1. ScAlBN3 (P3m1): r²SCAN (remark: without LO-TO splitting) highest optical phonon frequency at Γ 1055 cm^-1
2. Hf3TiO8 (P2/m): PBEsol volume per atom 11.8 A^3/atom
3. NiPdSi2 (P2_1), ε_biax = +4.5% in the (100) plane, all other strains zero: r²SCAN ⟨dNN⟩ 2.388 Å, smallest first-neighbour distance of palladium 2.442 Å, maximum first-shell Pd–neighbour separation r_max 3.418 Å
4. Cu2NiAg (R3m): MACE-MPA-0 (machine-learned potential) single-crystal elastic constant C44 38.36 GPa, isotropic Poisson ratio (VRH) 0.340, polycrystalline longitudinal elastic wave velocity vl 4.500 km s⁻¹, transverse sound velocity vt of the polycrystalline aggregate 2.216 km s⁻¹, Debye temperature from elastic wave velocities 312.2 K
5. CsTlCl3 (Fm-3m), under uniaxial strain of -2% in the [111] direction: PBE volume per atom 36.3 A^3/atom
6. Ti2CN (C2/m): PBE density of electronic states g(E) within roughly 0.4 eV on either side of the Fermi level 0.320 states/eV per atom, energy relative to the ordered Cm structure 2.970 meV/atom
7. NbWS3Te (Pmm2): PBE+D3(BJ) maximum first-shell Te–neighbour separation r_max 2.746 Å
8. TaNbC2 (Ama2): LDA density of electronic states g(E) within roughly 0.4 eV on either side of the Fermi level 0.759 states/eV per atom
9. Cr3MoN2 (Imm2): PBE density of electronic states g(E) within roughly 0.2 eV on either side of the Fermi level 0.771 states/eV per atom
10. SnTi3CGe3 (Cm): SCAN density of electronic states g(E) within roughly 0.2 eV on either side of the Fermi level 0.525 states/eV per atom
11. ordered Ca0.5Ba0.5TiO3 (P4mm): HSE06 calculated Eg^dir 3.747 eV
12. ordered ZnSe0.5Te0.5 (R-3m): PBEsol a-axis length 3.824 Å, length of lattice vector c 19.31 Å, density 6.870 g/cc, ⟨dNN⟩ 2.695 Å
13. h-BN (P63/mmc), -1% biaxial strain in the (0001) plane: GW (G0W0@PBE) calculated band gap 5.01 eV [lab value: unstrained BN (hexagonal, P63/mmc): band gap = 6.4 eV (approximate)]
14. ordered InP0.5Sb0.5 (P-4m2): LDA (remark: doubtful) single-crystal elastic constant C44 33.52 GPa, isotropic Poisson ratio (VRH) 0.312, empirical Vickers hardness estimate 3.748 GPa, polycrystalline longitudinal elastic wave velocity vl 4.051 km s⁻¹, transverse sound velocity vt of the polycrystalline aggregate 2.116 km s⁻¹, Debye temperature from elastic wave velocities 230.4 K
15. TiS2 (Pca2_1): PBE electron effective mass 1.10 mₑ [lab value: TiS2 (C6 (CdI2 type), P-3m1): electron mass = 1.5 m_e (9e+20 carriers per cm³, 298 K, n-type, slightly Ti-rich)]
16. Ni3N (P6322): AM05 E_f -0.01 eV per atom
17. ordered GaP0.5As0.5 (P3m1): PBE (remark: without LO-TO splitting) highest optical phonon frequency at Γ 336 cm^-1
18. SnSi2Ge3 (P3m1), under uniaxial strain of +0.5% in the [0001] direction: B3LYP calculated Eg^dir 1.074 eV
19. ordered Hf0.25Ti0.75Si (Pmc2_1): r²SCAN+rVV10 (remark: doubtful: it includes the strain energy of another functional's geometry) E_f -0.82 eV per atom
20. LiAg3O2 (Pn-3m): LDA density of electronic states g(E) within roughly 0.4 eV on either side of the Fermi level 0.530 states/eV per atom
21. ordered In0.5Al0.5P0.5As0.5 (Pmm2): PET-OMAD-S (machine-learned potential) E_f -0.33 eV per atom
22. ordered MoS1.5Se0.5 (C2/m), (100)-plane biaxial strain: +0.8%: LDA directional harmonic mean hole mass ⟨1/mh*⟩⁻¹ 0.722 mₑ
23. Ga (Cmce), +1% biaxial strain in the (100) plane: PBEsol (remark: doubtful) b-axis lattice constant 7.709 Å [lab value: Ga (Cmce): a = 4.521, b = 7.662, c = 4.527 Å (293 K, on the paper's own axes)]
24. NbWSe3Te (P3m1): vdW-DF density of electronic states g(E) within roughly 0.2 eV on either side of the Fermi level 0.558 states/eV per atom